First-principles data

monoclinic TaAs2 (tantalum diarsenide) (space group No. 12) was studied in PBEsol (remark: doubtful: it includes the strain energy of another functional's geometry), where its formation enthalpy equals -0.5 eV per atom.
Within SCAN, NaAlTe2 (space group I4/mcm) (+4.5% uniaxial strain along [100], other dimensions held) is found to have a me* of 0.32 m0.
chalcopyrite AgAlSe2 (space group I-42d) (+3% biaxial strain in the (110) plane, other dimensions held) was studied in HSE06@PBE, where its calculated VBM–CBM gap equals 1.9 eV. When unstrained AgAlSe2 (I-42d) is measured, the band gap is 2.55 eV.
Within LDA, monoclinic InVN2Cl2 (space group No. 8) (-3% biaxial strain in the (100) plane) is found to have an atomic volume of 17 Å^3/atom.
Within PBEsol, B2NAs (space group Pm) (+3% shear strain between [001] and [010]) is found to have an electronic DOS in a window of about ±0.4 eV centered on the Fermi energy of 0.139 states/eV per atom, a strain energy per atom of 4.095 meV/atom and a σ_shear of 4.315 GPa.
Lu2ZnS4 (space group Fd-3m) was studied in PBEsol, where its mh* (harmonic average over directions) equals 0.420 m0, its VRH shear modulus G equals 32.68 GPa, its Hill-averaged Young's modulus equals 86.03 GPa, its c11 equals 112.0 GPa, its c12 equals 60.95 GPa and its c44 equals 38.58 GPa.
Within PBE, monoclinic tungsten molybdenum nitride WMoN2 (space group No. 12) (-0.5% uniaxial strain along [010]) is found to have an atomic volume of 10 Å^3/atom.
orthorhombic Ge2SbSe2I3 (space group No. 63) was studied in rev-vdW-DF2, where its formation enthalpy equals -0.4 eV per atom.
Within PET-OMAD-S+D3(BJ) (machine-learned potential), monoclinic cadmium magnesium chloride CdMgCl4 (space group No. 12) is found to have a bulk elastic modulus of 25 GPa.
Within r2SCAN, RuCo2Ni (space group P4/mmm) (remark: not the ground state) is found to have a net spin moment of 1.1 μB per atom.
Within rev-vdW-DF2, tetragonal W2N (ditungsten nitride) (space group No. 141) is found to have a calculated VBM–CBM gap of 0.0 eV.
Within PBE+D3(BJ), WMoS4 (space group Pmma) (at 3 GPa) is found to have a calculated direct band gap of 1.321 eV. When Mo0.5W0.5S2 (alloy, 2H, P63/mmc) at ambient pressure is measured, the smallest direct gap is 1.94 eV (80 K, reflectance spectroscopy).
Within PBEsol, LaMnCoGe2 (space group I-4m2) (remark: not the ground state) is found to have a net spin moment of 0.4 μB per atom.
Within HSE06, Ca2NH (space group P-3m1) is found to have a calculated VBM–CBM gap of 2.6 eV.
Within PBEsol, tetragonal tungsten rhenium sulfide WReS6 (space group No. 83) is found to have an electronic DOS in a window of about ±0.2 eV centered on the Fermi energy of 0.358 states/eV per atom.
SrHfBi2Sb4 (space group P4/mmm) (at 2 GPa) was studied in PBEsol, where its atomic volume equals 26 Å^3/atom.
Within r2SCAN, hexagonal manganese bismuth arsenide Mn2BiAs (space group No. 187) is found to have a net spin moment of 1.7 μB per atom.
tetragonal Al2Cu intermetallic (space group No. 123) was studied in LDA, where its atomic volume equals 15 Å^3/atom. Experiment gives Al2Cu (I4/mcm) a volume of 14.96 Å³/atom (diffraction).
Within PBE, orthorhombic BaNaAl8 intermetallic (space group No. 65) (remark: doubtful) is found to have an electronic DOS in a window of about ±0.2 eV centered on the Fermi energy of 0.261 states/eV per atom.
zinc-blende ZnS (space group No. 216) was studied in PBEsol, where its atomic volume equals 19 Å^3/atom. Measurements on it find a volume of 19.84 Å³/atom (diffraction).
orthorhombic Cd3ZnTe2Se2 (space group No. 35) (+1.5% uniaxial strain along [010]) was studied in GLLB-SC, where its me* equals 0.10 m0.
monoclinic gallium aluminum phosphide Ga2AlP3 (space group No. 9) was studied in MS2 (remark: doubtful: it includes the strain energy of another functional's geometry), where its formation enthalpy equals -0.5 eV per atom.
sinoite (disilicon dinitride oxide) (at 16 GPa) was studied in HSEsol, where its calculated VBM–CBM gap equals 7.2 eV.
Within Stillinger-Weber (force field), Cd3ZnSe4 (space group P3m1) is found to have an atomic volume of 26 Å^3/atom.
Within WC, L12 Pd3Fe (space group No. 221) is found to have an electronic DOS in a window of about ±0.2 eV centered on the Fermi energy of 0.873 states/eV per atom, a Fermi-surface average of vF of 3.005 10⁵ m/s, an electron spin polarization in an energy window around EF of -45.09 % and a largest local magnetic moment (spin contribution) of 3.323 Bohr magnetons. Experimentally, it has an ordered moment of 2.86 μB (Cu3Au type, for Fe).
Within PBE, cubic TiCo2Be intermetallic (space group No. 225) (remark: doubtful) is found to have an electronic DOS in a window of about ±0.2 eV centered on the Fermi energy of 0.167 states/eV per atom.
hexagonal bismuth indium gallium oxide Bi2InGaO6 (space group No. 187) was studied in SevenNet-0 (machine-learned potential) (remark: without LO-TO splitting), where its highest optical phonon frequency at Γ equals 595 cm⁻¹.
tetragonal NiMgZn2 intermetallic (space group No. 123) (on the lattice of NiHgZn2) was studied in revTPSS, where its electronic DOS in a window of about ±0.2 eV centered on the Fermi energy equals 0.471 states/eV per atom.
Within PBEsol, cubic rubidium ruthenium sulfide Rb4RuS4 (space group No. 215) (remark: doubtful: the gap is so narrow that the bands may be inverted) is found to have a mh* (harmonic average over directions) of 1.818 m0.
Within PBE, L12 SnNi3 (space group Pm-3m) is found to have a ν (Hill average) of 0.296, a longitudinal acoustic velocity (polycrystalline average) of 5.341 km s⁻¹, a transverse sound velocity vt of the polycrystalline aggregate of 2.876 km s⁻¹ and an elastic-constant Debye temperature TD of 406.2 K.
tetragonal silver beryllium phosphide AgBeP (space group No. 129) was studied in PBE (remark: without LO-TO splitting), where its highest optical phonon frequency at Γ equals 542 cm⁻¹.
Within rev-vdW-DF2, rhombohedral barium zirconium oxide BaZrO2 (space group No. 160) is found to have a calculated VBM–CBM gap of 0.0 eV.